β-bismuth iron oxide by r²SCAN+rVV10 -> V/N 12 Å3/atom; vs expt.: BiFeO3 (R3c): volume = 12.47 Å³/atom (295 K, diffraction)
(101)-oriented NiCo2Ge2 surface in Pmma, No. 51, non-spin-polarized by DFT-PBEsol -> surface energy per unit area 2.1 J/m²
BaBe(PO4)F in Cc by DFT-r2SCAN -> dE_g/dT near 300 K (fixed lattice, r2SCAN phonons) -1.620 meV/K
(0001)-oriented Hf4BN2 surface in R-3m, No. 166 by RPBE -> DFT-RPBE adsorption energy E_ad of molecularly adsorbed CO -2.81 eV
Ga2Al4O9 in P-3c1 by DFT-r2SCAN -> V/N 9 Å3/atom
(11-22)-oriented Sn3CuNb5 surface in P63/mcm, No. 193 by r²SCAN+rVV10 -> surface energy per unit area 2.1 J/m²
Lu2CaO4 in Pnma, No. 62, neutral missing oxygen atom by DFT-r2SCAN -> ΔM_tot per vacancy 0.00 Bohr magnetons
(131)-oriented Sn2NiPr surface in Cmcm, No. 63 by RPBE -> H adsorption energy (RPBE) -0.04 eV, S adsorption energy (RPBE) -1.30 eV, RPBE adsorption energy of H relative to that of S 1.26 eV
Cu5RbS3 in Pmma, No. 51 by r²SCAN+rVV10 -> G 14 GPa, Young's modulus of elasticity 38 GPa
Sm2ZnSb4 in P-4m2 by r²SCAN+rVV10 -> ρ 7.59 g/cc, decomposition energy (negative if stable) -14 meV per atom, density of states at the Fermi energy 0.32 per eV per atom
Ge2Te2Se in Fdd2, No. 43 by G0W0@r²SCAN -> calculated G₀W₀ quasiparticle band gap 2.28 eV
Ta7Rh8Sr16AsO48 in I4/m, No. 87 by r²SCANh -> magnetic moment 0.0 μB per atom
(101)-oriented Cu5O10P2 surface in P-1, No. 2 by r²SCAN+U+rVV10 -> surface energy per unit area 1.0 J/m²
InNd2Te in Cmcm, No. 63 by r²SCAN+rVV10 -> formation energy per atom -1.2 eV atom⁻¹
Ni7O8 in Fm-3m by DFT-r2SCAN -> formation energy per atom -1.2 eV atom⁻¹
(211)-oriented Pt3Ca surface in Pm-3m, No. 221 by DFT-r2SCAN -> surface energy per unit area 1.2 J/m²